[r²SCAN, of the electrons alone, at long wavelengths] Be3TaBO7 (R3m): refr. index = 1.868, birefringence δ = 0.059
[r2SCAN meta-GGA] LaCoGe2 (Cmcm), element: Co: mean Co 2p3/2 core-level shift due to screening = -0.22 eV
[a calculation of effective masses (r²SCAN on HSE06's structure, without spin-orbit coupling)] TlYO2 (P63/mmc): abs(Ev↑ − Ev↓) = 0.00 eV
[r²SCAN+D4] As2Kr (P6_3/mmc, #194): electron DOS mass = 1.91 m_e, smallest vertical gap to the next band up among states near the conduction band edge = 0.00 eV, m*e along the lightest axis = 0.24 m_e, effective electron mass mn* in the direction of largest mass = 2.88 m_e, splitting between the lowest and next conduction bands at the conduction band minimum = 0.11 eV, hole density-of-states effective mass = 5.77 m_e
[DD-r²SCANH with spin-orbit coupling] NbBO4 (I4_1/a, #88): DD-r2SCANH minimum direct gap minus fundamental gap = 0.10 eV
[r2SCAN meta-GGA] Ca3Co4Ge4 (I-43m): net spin moment = 0.00 μB/atom
[r²SCAN+rVV10] Rb2SnAs2 (Ibam, #72): mass per unit volume = 4.07 g/cm^3, energy above the lowest-energy combination of other phases = -21 meV/atom, cohesive energy = 2.80 eV atom⁻¹
[r2SCAN meta-GGA] Hg6(PF6)Te4F3 (I4/m, #87): theoretical EP at the smallest direct gap = 0.08 eV
[r2SCAN meta-GGA] Sr3Cu2Be2As4 (P-3m1, #164): formation energy from the elements = -0.82 eV atom⁻¹
[r²SCAN+D4] AlPBr4Cl4 (F-43m, #216): Vzz(Cl) = 32.41 10²¹ V/m², EFG asymmetry parameter η at Cl = 0.00, chlorine-35 nuclear quadrupole resonance (NQR) frequency = 32.01 MHz, ³⁵Cl NQCC = 64.02 MHz
[r²SCAN+U] LiNi2CrO4 (Cmmm, #65): formation energy from the elements = -1.82 eV atom⁻¹
[r2SCAN meta-GGA] Ca2NiTiO6 (C2/m, #12): high-frequency dielectric constant ε∞ = 9.55, lowest optic-mode frequency ω_opt,min = 70 cm^-1, highest zone-centre vibrational frequency including the LO shift = 792 cm^-1, maximum principal refractive index n_max = 3.14, max. principal BEC of Ti = 8.86 e
[r2SCAN meta-GGA] Al2WO6 (P-31m, #162): optical dielectric constant calculated with r2SCAN = 4.84
[r²SCAN+rVV10] RbGe3As3 (Pnma): formation energy from the elements = -0.26 eV atom⁻¹
[Boltzmann equation in PET-MAD, on a structure that the potential relaxed and DFT didn't] ZnPtF6 (R-3), temperature: 300: average κL at 300 K (MLIP, BTE) = 5.83 W/(m K), MLIP-BTE lattice thermal conductivity κL in the best-conducting direction at 300 K = 7.04 W/(m K), lattice thermal conductivity along the least conductive direction at 300 K (BTE, machine-learned potential) = 5.22 W/(m K), anisotropy factor κ_lat(max)/κ_lat(min) at T = 300 K from the BTE with MLIP force constants = 1.35, directionally averaged lattice thermal conductivity κL of the isotopically pure crystal at 300 K from the phonon BTE with an ML potential = 5.84 W/(m K), mean relative phonon linewidth at 300 K (BTE, machine-learning potential) = 3.1 %
[GGA-PBE] Zr3Tc2Zn (P-3m1, #164), wavelength: 633, thickness: 10: spectrally averaged (700–1350 nm) volume-normalised absorption of a small nanosphere in water = 3.8 μm² per μm³, ⟨ε2^inter⟩ (λ = 800–2500 nm) = 40.8
[an independent-particle absorption spectrum (r²SCAN+rVV10, shifted to HSE06's gap)] LiAgBeF4 (I-4, #82): high-frequency dielectric constant ε∞ in the independent-particle approximation = 2.17, reciprocal dispersive power = 77.0, variation of the optical absorption onset with polarisation = 0.05 eV, theoretical blueshift of the optical absorption onset from the electronic band gap = 0.69 eV
[HSE06 hybrid DFT] Hg2W2O7 (P-1, #2): theoretical electronic band gap = 3.58 eV
[r2SCAN meta-GGA] BeWN2 (R3m, #160): mass per unit volume = 10.34 g/cm^3, energy above the lowest-energy combination of other phases = -89 meV/atom, cohesive energy = 6.25 eV atom⁻¹
[r2SCAN meta-GGA] KNa(N3)2 (I422, #97): high-frequency dielectric constant ε∞ = 2.57, lowest optic-mode frequency ω_opt,min = 26 cm^-1, highest zone-centre vibrational frequency including the LO shift = 2177 cm^-1
[PBEsol with the coupling to phonons] Ta2GaC MAX phase (P6_3/mmc, #194): electronic heat capacity coefficient γel = 5.10 mJ/(mol K²)
[rev-vdW-DF2] Bi2TeF4 (R3m, #160): formation energy from the elements = -1.88 eV atom⁻¹
[r2SCAN meta-GGA] Ca4MgGe2N6 (Fddd, #70): net spin moment = 0.00 μB/atom
[Slack's formula on r²SCAN+rVV10's elastic constants] orthorhombic FeS2: κL (Slack, 300 K) = 91.8 W/(m K); vs expt.: FeS2 (Pa-3): thermal conductivity 47.8 W/(m K) (single crystal, 295 K)
[r2SCAN meta-GGA] Pd3Al7 (Im-3m, #229): mass per unit volume = 5.09 g/cm^3, energy above the lowest-energy combination of other phases = 51 meV/atom, cohesive energy = 4.30 eV atom⁻¹, density of states at the Fermi energy = 0.25 per eV per atom
[PBEsol, at 300 K with vibrations] Er2CBi (P6_3/mmc, #194): finite-temperature volume V at 300 K (DFT-PBEsol, vibrations included) = 21.54 Å³ per atom
[r2SCAN meta-GGA] CaMnAs2 (Imm2, #44): volume = 21.2 Å³ per atom
[r2SCAN meta-GGA] AgPbBiSe3 (P3m1, #156): high-frequency dielectric constant ε∞ = 18.59
[r²SCAN+rVV10] LuAlWO6 (P312, #149): volume = 11.3 Å³ per atom
[r2SCAN meta-GGA] CsZnCl3 (R3m, #160): formation energy from the elements = -1.74 eV atom⁻¹
[r²SCAN, of the electrons alone, at long wavelengths] KSnF3 (P-1, #2): refr. index = 1.628, birefringence δ = 0.081
[r2SCAN meta-GGA] CuAl4Sb3Te2 (I-4m2, #119): mass per unit volume = 4.59 g/cm^3, energy above the lowest-energy combination of other phases = 16 meV/atom, cohesive energy = 3.37 eV atom⁻¹